- C<sub>2</sub>H<sub>8</sub>IN in No. 12, P = 1.5 GPa: DFT (LDA) (remark: doubtful) harmonic mean of the directional hole effective masses 1.508 m0
- Mg<sub>2</sub>HgZnS<sub>4</sub> in No. 8, (010)-plane biaxial strain: -1.5%: PBEsol+D3(BJ) calculated minimum direct band gap 1.631 eV
- Co<sub>2</sub>Pt<sub>4</sub>AuCu in No. 99: PBEsol+DMFT long-time d-shell moment in the paramagnet (maximum over sites) 1.449 Bohr magnetons, max. instantaneous d moment 1.847 Bohr magnetons, quasiparticle mass enhancement 2.762
- C<sub>2</sub>H<sub>7</sub>ClN<sub>4</sub>O<sub>5</sub> in No. 14, P = 2 GPa: r2SCAN+D3(BJ) min. optical phonon freq. at Γ (imag. as negative) 64.22 cm⁻¹
- LuInCl<sub>2</sub>Br<sub>4</sub> in No. 5: SevenNet-l3i5+D3(BJ) (machine-learned potential) (remark: without LO-TO splitting) highest optical phonon frequency at Γ 246 cm⁻¹
- Re<sub>3</sub>S<sub>4</sub>Se<sub>2</sub> in No. 156: HSE06+D3(BJ) DOS within ~0.2 eV of E<sub>F</sub> 0.469 states/eV per atom
- CdBH<sub>5</sub> in No. 15, (001)-plane biaxial strain: -1.5%: GLLB-SC harmonic mean of the directional hole effective masses 1.113 m0
- L12 niobium trialuminide: PET-OMAD-S (machine-learned potential) formation energy from the elements -0.2 eV atom⁻¹ [experiment: NbAl3 (I4/mmm): formation enthalpy = -28.4 kcal/mol (298 K)]
- stannite Cu2HgSnSe4 in I-42m, +2.4% biaxial strain in the (001) plane: DFT (r2SCAN) energy difference ΔE with respect to the unstrained lattice 4.891 meV/atom, average in-plane stress (tensile positive) 1.349 GPa
- SrLu2HfO6 in R-3, -1% biaxial strain in the (0001) plane: hybrid DFT (HSE06) unit-cell edge length a 5.811 Å, c 15.13 Å, theoretical density 8.016 g/cm^3, mean nearest-neighbour distance 2.141 Å, shortest Sr–X distance (X in the first shell) 2.490 Å, maximum distance from Sr to its first-shell neighbors 2.490 Å
- Si<sub>2</sub>CGe in No. 8, (001)-plane biaxial strain: +1.5%: DFT-PBEsol DOS within ~0.4 eV of E<sub>F</sub> 0.129 states/eV per atom, energy difference ΔE with respect to the unstrained lattice 4.286 meV/atom, average in-plane stress (tensile positive) 3.153 GPa
- Rh2TiGe in Fm-3m: vdW-DF3-opt2 V/N 14 A^3/atom
- Ga<sub>2</sub>AsTe in No. 194: MACE-MPA-0 (machine-learned potential) stiffness matrix element C44 16.65 GPa, Poisson's ratio ν<sub>H</sub> in the Hill approximation 0.349, longitudinal wave velocity of the polycrystalline aggregate 3.645 km/s, v<sub>t</sub> (polycrystal) 1.757 km/s, Debye temperature Θ<sub>D</sub> from the average sound velocity 208.6 K
- CsCuF3 in P4/mbm: TASK largest local spin magnetic moment μ<sub>spin</sub> 0.015 Bohr magnetons
- Sc<sub>4</sub>N<sub>2</sub>Te<sub>3</sub> in No. 62, ε_[100] = -1.5%, uniaxial: r2SCANh calculated bandgap energy 1.9 eV
- Mg<sub>2</sub>Cd<sub>3</sub>Se<sub>3</sub>Te<sub>2</sub> in No. 160, (10-10)-plane biaxial strain: -3%: DFT (r2SCAN) m<sub>e</sub>* 0.13 m0
- Nb2BiS6 in C2/m, -1% biaxial strain in the (001) plane: hybrid DFT (HSE06) DOS within ~0.2 eV of E<sub>F</sub> 0.100 states/eV per atom
- RbYO<sub>2</sub> in No. 194, P = 10 GPa: DFT-PBEsol calculated bandgap energy 3.8 eV
- Pd<sub>5</sub>SnPb in No. 123: SCAN (remark: doubtful: it includes the strain energy of another functional's geometry) formation energy from the elements -0.4 eV atom⁻¹
- Ga<sub>4</sub>AlN<sub>2</sub>P<sub>3</sub> in No. 160, P = 10 GPa: DFT (r2SCAN) V/N 15 A^3/atom
- Sr<sub>2</sub>Pd<sub>2</sub>Ag in No. 15: DFT-PBEsol compression modulus 58 GPa
- Ag<sub>2</sub>VPO<sub>6</sub> in No. 12, (100)-plane biaxial strain: +1%: DFT (r2SCAN) V/N 12 A^3/atom [experiment: unstrained Ag2VPO6 (C2/m): volume = 12.33 Å³/atom (diffraction)]
- MgAgScSe3 in Cm, on the lattice of MgAgGaSe3: DFT (r2SCAN) (remark: doubtful) harmonic mean of the directional hole effective masses 1.169 m0
- Zr<sub>8</sub>Zn<sub>2</sub>GaPd in No. 89: DFT (r2SCAN) DOS within ~0.4 eV of E<sub>F</sub> 1.139 states/eV per atom
- Li3AuF6 in R3: DFT (LDA) (remark: doubtful: a missing or small moment may come from starting with too little spin, or none) DOS within ~0.2 eV of E<sub>F</sub> 1.020 states/eV per atom
- Nb2Pt2S7Te in Pm: DFT (LDA) (remark: doubtful: the gap is so narrow that the bands may be crossed or inverted) calculated minimum direct band gap 0.453 eV
- Nb<sub>3</sub>Cr in No. 194: optB88-vdW DOS within ~0.4 eV of E<sub>F</sub> 0.935 states/eV per atom
- Nb3Ta2Mo4 in P-3m1: MACE-MPA-0 (machine-learned potential) formation energy from the elements -0.1 eV atom⁻¹
- Ta<sub>2</sub>Ti<sub>3</sub>Si<sub>4</sub> in No. 14, lattice parameters set to Zr<sub>2</sub>Ti<sub>3</sub>Si<sub>4</sub> values: DFT (r2SCAN) mean nearest-neighbour distance 2.559 Å, average nearest-neighbor distance at the 7-coordinate Ta site 2.814 Å
- BaTa<sub>4</sub>O<sub>6</sub> in No. 123: MACE-MPA-0 (machine-learned potential) (remark: without LO-TO splitting) highest optical phonon frequency at Γ 452 cm⁻¹
- SnC<sub>2</sub>N<sub>2</sub>S<sub>2</sub> in No. 2: r2SCAN+rVV10 formation energy from the elements 0.1 eV atom⁻¹
- Na2TlFeO4 (sodium thallium iron oxide) in No. 10: DFT (r2SCAN) (remark: doubtful) harmonic mean of the directional hole effective masses 2.130 m0